DFT results

| compound | space group | method | K0 [GPa] | observed |
|---|---|---|---|---|
| In2Ba3O5Cl2 | No. 139 | DFT (r2SCAN) | 73 | - |
| B20 CoSi | No. 198 | DFT (r2SCAN) | 247 | bulk modulus 207 GPa |
| L12 Al3Li | - | DFT (r2SCAN) | 70 | - |
| orthorhombic perovskite AlScO3 | - | DFT (r2SCAN) | 229 | bulk modulus 232 GPa (orthorhombic perovskite, 298 K) |
| HfTiRu2 | P4/mmm | DFT (r2SCAN) | 217 | - |
| La5Os2O12 | C2/m | DFT (r2SCAN) | 150 | - |
| antiperovskite InSc3N | No. 221 | DFT (r2SCAN) | 113 | - |
| Al2Ti3O | No. 213 | DFT (r2SCAN) | 158 | - |
| HfRh2Si | No. 63 | DFT (r2SCAN) | 218 | - |
| CuGePSe | No. 160 | DFT (r2SCAN) | 78 | - |
| ilmenite-type VCuO3 | No. 148 | DFT (r2SCAN) | 168 | - |
| zinc-blende ZnO | - | r2SCAN+rVV10 | 154 | ZnO (zincite, P63mc): bulk modulus 142.6 GPa (single crystal, 298 K, adiabatic, constant electric field) |
| TlTi3C | No. 221 | DFT (r2SCAN) | 155 | - |
| MoZnN2 | No. 186 | DFT (r2SCAN) | 256 | - |
| Mg3BaGe2 | No. 12 | DFT (r2SCAN) | 44 | - |
| SnHfO4 | No. 13 | DFT (r2SCAN) | 198 | - |
| Lu3BC3 | No. 63 | r2SCAN+rVV10 | 135 | - |
| chalcopyrite AlCuTe2 | - | DFT (r2SCAN) | 56 | - |
| Y3TaN4 | Cmmm | DFT (r2SCAN) | 209 | - |
| Ni2HgSe3 | No. 164 | DFT (r2SCAN) | 58 | - |
| Sc5O2 | No. 12 | DFT (r2SCAN) | 93 | - |
| chalcopyrite SnZnP2 | - | DFT (r2SCAN) | 74 | bulk modulus 69.4 GPa (chalcopyrite, 298 K) |
| BiLa | No. 225 | r2SCAN+rVV10 | 53 | bulk modulus 52 GPa (rock salt (B1), powder, high-pressure synchrotron XRD) |
| Y6C3Se2 | No. 12 | DFT (r2SCAN) | 86 | - |
| cubic perovskite TiEuO3 | - | DFT (r2SCAN) | 196 | bulk modulus 180.9 GPa (cubic perovskite, powder, 300 K, high-pressure x-ray diffraction) |
| Mg2B | P-3m1 | DFT (r2SCAN) | 68 | - |
| MgZnS2 | P-4m2 | DFT (r2SCAN) | 68 | - |
| Ga4CdAs4S | No. 160 | r2SCAN+rVV10 | 72 | - |
| ordered CdSe0.2S0.8 | No. 82 | DFT (r2SCAN) | 59 | - |
| calcium-ferrite-type CaGa2O4 | Pnma | DFT (r2SCAN) | 190 | - |
| V | No. 229 | DFT (r2SCAN) | 194 | bulk modulus 158 GPa |
| Mg2ZnS3 | Cmc21 | r2SCAN+rVV10 | 67 | - |